Calculated properties

PET-MAD-S 1.6 (machine-learned potential) run on W2GeSiO8 (space group C2/m) finished: shear modulus (Hill average) = 161.6 GPa, Young's modulus (Hill average) = 407.0 GPa, Poisson's ratio (Hill average) = 0.259, longitudinal speed of sound in a polycrystal = 7.661 km/s, transverse speed of sound in a polycrystal = 4.368 km/s, elastic Debye temperature = 676.7 K
PET-MAD-S 1.6+D3(BJ) (machine-learned potential) run on Hg3S2Se (space group P3m1, No. 156) finished: shear modulus (Hill average) = 12.06 GPa, Young's modulus (Hill average) = 33.65 GPa, elastic constant C11 = 70.47 GPa, elastic constant C12 = 48.58 GPa, elastic constant C13 = 40.10 GPa, elastic constant C33 = 82.75 GPa
SevenNet-l3i5 (machine-learned potential) run on Ga2AlInS6 (space group Cm) finished: shear modulus (Hill average) = 16.20 GPa, Young's modulus (Hill average) = 40.14 GPa, Poisson's ratio (Hill average) = 0.239, longitudinal speed of sound in a polycrystal = 3.665 km/s, transverse speed of sound in a polycrystal = 2.147 km/s, elastic Debye temperature = 251.5 K
DFT (LDA) run on H4NBr (space group P-43m, No. 215) finished: shear modulus (Hill average) = 15.37 GPa, Young's modulus (Hill average) = 39.46 GPa, elastic constant C11 = 49.40 GPa, elastic constant C12 = 20.96 GPa, elastic constant C44 = 16.18 GPa
PBE+D3(BJ)-ATM run on Ba2SnZrO6 (space group P4/mmm, No. 123) finished: shear modulus (Hill average) = 93.43 GPa, Young's modulus (Hill average) = 231.8 GPa, elastic constant C11 = 283.3 GPa, elastic constant C12 = 79.07 GPa, elastic constant C13 = 81.26 GPa
PET-OMat-S+D3(BJ) (machine-learned potential) run on WMoTe4 (space group P-6m2, No. 187) finished: shear modulus (Hill average) = 33.80 GPa, Young's modulus (Hill average) = 83.07 GPa, elastic constant C11 = 126.3 GPa, elastic constant C12 = 38.97 GPa, elastic constant C13 = 21.53 GPa, elastic constant C33 = 68.86 GPa
PET-OMAD-S (machine-learned potential) run on Cs2NaGaF6 (space group Fm-3m, No. 225) finished: shear modulus (Hill average) = 20.22 GPa, Young's modulus (Hill average) = 51.83 GPa, elastic constant C11 = 58.73 GPa, elastic constant C12 = 29.95 GPa, elastic constant C44 = 25.40 GPa, Poisson's ratio (Hill average) = 0.282
PBE+U run on LuNiP (space group F-43m) finished: shear modulus (Hill average) = 46.51 GPa, Young's modulus (Hill average) = 123.3 GPa, elastic constant C11 = 199.9 GPa, elastic constant C12 = 76.55 GPa, elastic constant C44 = 38.46 GPa
DFT (LDA) run on SnSi5 (space group Imm2), on the lattice of GeSi5 finished: shear modulus (Hill average) = 57.99 GPa, Young's modulus (Hill average) = 149.0 GPa
EAM (force field) run on Cu (space group Fm-3m) finished: shear modulus (Hill average) = 47.97 GPa, Young's modulus (Hill average) = 128.9 GPa, elastic constant C11 = 170.0 GPa, elastic constant C12 = 121.8 GPa, elastic constant C44 = 75.81 GPa; vs observed: shear modulus = 48 GPa (fcc), Young's modulus = 120 GPa (293 K, soft), C11 = 166.1 GPa (fcc, single crystal, 298 K, adiabatic), C12 = 121.4 GPa (A1, single crystal, 298 K, adiabatic), C44 = 75.7 GPa (single crystal, 298 K)
MACE-MPA-0 (machine-learned potential) run on Y3Sc2AlN6 (space group P3m1, No. 156) finished: shear modulus (Hill average) = 115.8 GPa, Young's modulus (Hill average) = 287.9 GPa, elastic constant C11 = 345.0 GPa, elastic constant C12 = 122.8 GPa, elastic constant C13 = 90.37 GPa, elastic constant C33 = 383.2 GPa
PET-OMat-S (machine-learned potential) run on wurtzite SiGe (space group P63mc) finished: shear modulus (Hill average) = 51.93 GPa, Young's modulus (Hill average) = 125.4 GPa, energy relative to the Pmma structure = 13.68 meV/atom, Poisson's ratio (Hill average) = 0.208, Vickers hardness (empirical estimate) = 7.842 GPa, longitudinal speed of sound in a polycrystal = 6.078 km/s
PET-OMAD-S (machine-learned potential) run on Hf2ZrTiSi4 (space group Pm) finished: shear modulus (Hill average) = 89.78 GPa, Young's modulus (Hill average) = 222.9 GPa, Poisson's ratio (Hill average) = 0.241, longitudinal speed of sound in a polycrystal = 5.838 km/s, transverse speed of sound in a polycrystal = 3.409 km/s, elastic Debye temperature = 443.5 K
SevenNet-0 (machine-learned potential) run on Sr2BiTaO6 (space group R-3, No. 148) finished: shear modulus (Hill average) = 45.39 GPa, Young's modulus (Hill average) = 121.8 GPa, elastic constant C11 = 219.8 GPa, elastic constant C12 = 116.8 GPa, elastic constant C13 = 83.23 GPa, elastic constant C33 = 170.2 GPa
PET-OMAD-S (machine-learned potential) run on ZrHfC2 (space group P4/mmm), on the lattice of ZrTiC2 finished: shear modulus (Hill average) = 183.4 GPa, Young's modulus (Hill average) = 460.0 GPa, elastic constant C11 = 539.8 GPa, elastic constant C12 = 275.8 GPa, elastic constant C13 = 111.2 GPa, elastic constant C33 = 732.6 GPa
PET-OMat-S (machine-learned potential) run on Ga2AlBAs4 (space group R3m) finished: shear modulus (Hill average) = 42.61 GPa, Young's modulus (Hill average) = 106.1 GPa, elastic constant C11 = 125.4 GPa, elastic constant C12 = 41.01 GPa, elastic constant C13 = 33.91 GPa, elastic constant C33 = 156.5 GPa
PET-OMat-S (machine-learned potential) run on NbSiC2 (space group P63mc, No. 186) finished: shear modulus (Hill average) = 77.72 GPa, Young's modulus (Hill average) = 204.4 GPa, elastic constant C11 = 327.1 GPa, elastic constant C12 = 128.5 GPa, elastic constant C13 = 83.69 GPa, elastic constant C33 = 409.9 GPa
SevenNet-l3i5 (machine-learned potential) run on ScLa2AlO6 (space group R3, No. 146) finished: shear modulus (Hill average) = 47.48 GPa, Young's modulus (Hill average) = 124.8 GPa, elastic constant C11 = 229.9 GPa, elastic constant C12 = 94.45 GPa, elastic constant C13 = 51.58 GPa, elastic constant C33 = 173.0 GPa
DFT-PBEsol run on CdPb3TeSe3 (space group Cm, No. 8) (remark: doubtful) finished: shear modulus (Hill average) = 20.72 GPa, Young's modulus (Hill average) = 52.21 GPa, Poisson's ratio (Hill average) = 0.260, longitudinal speed of sound in a polycrystal = 2.881 km/s, transverse speed of sound in a polycrystal = 1.641 km/s, elastic Debye temperature = 175.5 K
PET-OMAD-S (machine-learned potential) run on germanium (space group P43212, No. 96) finished: shear modulus (Hill average) = 35.14 GPa, Young's modulus (Hill average) = 86.83 GPa, energy relative to the diamond structure = 113.5 meV/atom, Poisson's ratio (Hill average) = 0.236, Vickers hardness (empirical estimate) = 5.306 GPa, longitudinal speed of sound in a polycrystal = 4.129 km/s; vs observed: Ge (Fd-3m): shear modulus = 55.3 GPa, Young's modulus = 138 GPa, Poisson's ratio = 0.26 (296 K), longitudinal speed of sound = 5.5 km/s (single crystal); Ge (diamond, Fd-3m): Vickers hardness = 780 kgf/mm²
MACE-MPA-0 (machine-learned potential) run on InVSe4 (space group P21/c, No. 14) finished: shear modulus (Hill average) = 24.58 GPa, Young's modulus (Hill average) = 64.71 GPa, Poisson's ratio (Hill average) = 0.316, longitudinal speed of sound in a polycrystal = 3.919 km/s, transverse speed of sound in a polycrystal = 2.032 km/s, elastic Debye temperature = 240.3 K
MACE-MPA-0 (machine-learned potential) run on Nb4TiC2N3 (space group P-6m2, No. 187) finished: shear modulus (Hill average) = 113.3 GPa, Young's modulus (Hill average) = 306.1 GPa, elastic constant C11 = 546.3 GPa, elastic constant C12 = 259.1 GPa, elastic constant C13 = 207.2 GPa, elastic constant C33 = 629.6 GPa
DFT-PBE run on rocksalt stannous selenide (space group Fm-3m, No. 225) (remark: doubtful) finished: shear modulus (Hill average) = 31.08 GPa, Young's modulus (Hill average) = 76.97 GPa, elastic constant C44 = 20.29 GPa, Poisson's ratio (Hill average) = 0.238, longitudinal speed of sound in a polycrystal = 3.943 km/s, transverse speed of sound in a polycrystal = 2.311 km/s; vs observed: SnSe (Pnma): Poisson's ratio = 0.37 (ultrasonic pulse echo), transverse speed of sound = 1250 m/s (ultrasonic pulse echo); SnSe (α, Pnma): shear modulus = 16 GPa, Young's modulus = 39 GPa, longitudinal speed of sound = 2717 m/s
GFN1-xTB (tight binding) run on BN (space group P63/mmc) finished: shear modulus (Hill average) = 79.68 GPa, Young's modulus (Hill average) = 197.6 GPa, energy relative to the R3m structure = -0.32 meV/atom, Poisson's ratio (Hill average) = 0.240; vs observed: Young's modulus = 85.22 GPa (hexagonal, ceramic, 297 K, hot-pressed, 97% BN, parallel to molding pressure), Poisson's ratio = 0.3 (hexagonal (h-BN)); BN (cubic, F-43m): shear modulus = 409 GPa